First-principles data

formula & space group & functional & result & experimental value \\
\hline
MgRh2IrO6 & R3 & r2SCAN & bulk over shear modulus 2.42; longitudinal sound speed 6.44 km/s; transverse sound speed 3.32 km/s; mean sound speed 3.72 km/s; Debye temperature 505 K; minimum lattice thermal conductivity 1.5 W/(m K) & - \\
Na3AlTe3 & P2_1/c & r2SCAN+rVV10 & volume 31 Å³/atom & volume = 31.50 Å³/atom (diffraction) \\
Ti3GeCN & P-3m1 & r2SCAN & reflectance (450 nm) 48 %; reflectance (550 nm) 52 %; reflectance (633 nm) 57 %; reflectance (650 nm) 58 % & - \\
Sr2TaN3 & Cmc2_1 & r2SCAN & energy of formation -1.4 eV/atom & - \\